First-principles data

Calculations on TaGe2 [P6_222, hexagonal] (+0.75% shear deformation between [0001] and [1-100]) with r2SCAN (remark: without LO-TO splitting) yield an ω_max(Γ) of 250 1/cm.
With PET-MAD-S 1.6 (machine-learned potential), we obtain for Ca6ZrSe8 [Fm-3m, cubic] ((001)-plane biaxial strain: -2.25%, cell clamped out of plane) (remark: without LO-TO splitting) an ω_max(Γ) of 281 1/cm.
Calculations on Ti4AlAsN2 [P-6m2] with PBEsol (remark: without LO-TO splitting) yield an ω_max(Γ) of 587 1/cm.
With r2SCAN+D3(BJ), we obtain for Sn3S2Se4 [P-3m1] (remark: without LO-TO splitting) an ω_max(Γ) of 328 1/cm.
With PET-MAD-S 1.6 (machine-learned potential), we obtain for NbWGe2Si2 [C2/m, monoclinic] (remark: without LO-TO splitting) an ω_max(Γ) of 341 1/cm.
With HSE06, we obtain for Sr2CAs2ClBr [Cm, monoclinic] (remark: without LO-TO splitting) an ω_max(Γ) of 1116 1/cm.
Calculations on CuNbO3 [C2/m] (+2.4% biaxial strain in the (001) plane, other dimensions held) with r2SCAN (remark: without LO-TO splitting) yield an ω_max(Γ) of 883 1/cm.
With CHGNet 0.3.0+D3(BJ) (machine-learned potential), we obtain for KCe2FeO6 [R-3, rhombohedral] (remark: without LO-TO splitting) an ω_max(Γ) of 654 1/cm.
With PBEsol, we obtain for K3WO3F3 [R3, rhombohedral] (remark: without LO-TO splitting) an ω_max(Γ) of 902 1/cm.
Calculations on MgCd4SeTe4 [Imm2, orthorhombic] with r2SCAN (remark: without LO-TO splitting) yield an ω_max(Γ) of 274 1/cm.
With PET-OMAD-S (machine-learned potential), we obtain for Sc3IrIn2Al3 [P-62m, hexagonal] (remark: without LO-TO splitting) an ω_max(Γ) of 354 1/cm.
Calculations on AgAl2AsSe2 [I-4m2, tetragonal] with PBEsol (remark: without LO-TO splitting) yield an ω_max(Γ) of 394 1/cm.
With HSE06, we obtain for scheelite-type ZrGeO4 (remark: without LO-TO splitting) an ω_max(Γ) of 807 1/cm. In experiments on it, the highest zone-centre phonon is 802 cm⁻¹ (powder, Raman spectroscopy).
Calculations on A15 V3Ge (-1.5% [001] uniaxial strain) with r2SCAN (remark: without LO-TO splitting) yield an ω_max(Γ) of 294 1/cm.
Calculations on CaIn2O4 [P2_1/m, monoclinic] with MACE-MPA-0 (machine-learned potential) (remark: without LO-TO splitting) yield an ω_max(Γ) of 547 1/cm.
With r2SCAN, we obtain for MgY2Co2 [Immm, orthorhombic] (1.5 GPa) (remark: without LO-TO splitting) an ω_max(Γ) of 275 1/cm.